Simulation summary

When CrO4V2 (I41/amd) is calculated with r2SCAN+U, the net spin moment is 1.14 μ_B/atom.
When BaGa2Se4 (Cccm) is calculated with r2SCAN, the incompressibility is 30 GPa.
When LiPd2Si (Fm-3m) (compare: mixture) is calculated with PBEsol, the PBEsol equilibrium volume is 12.66 Å3/atom and the E_f (PBEsol) is -0.737 eV/atom.
When SrCaMgAg (F-43m) is calculated with r2SCAN, the crystallographic density Dx is 3.54 g/cm^3, the formation energy ΔEcp relative to the most competing phases is 117 meV/atom, the cohesive energy (E_coh) is 2.20 eV/atom and the DOS(EF) is 0.88 per eV per atom.
We ran PBE on TiNBr (Pmmn) and found that its volume is 21.1 Å3/atom. Measurements on TiNBr (Pmmn) find a volume of 18.26 Å³/atom (diffraction).
When MgSb2O6 (P-31m) is calculated with r2SCAN+rVV10, the net spin moment is 0.00 μ_B/atom.
When AlGdO6W (Pna21) is calculated with r2SCAN+U, the site magnetic moment (max.) is 6.88 Bohr magnetons, the saturation magnetic polarisation Js is 0.00 T and the ferromagnetic stabilization energy relative to the lowest competing magnetic order is -1 meV per magnetic atom.
We ran r2SCAN on Rh3CdPbS2 (R-3m) and found that its volume is 18.4 Å3/atom.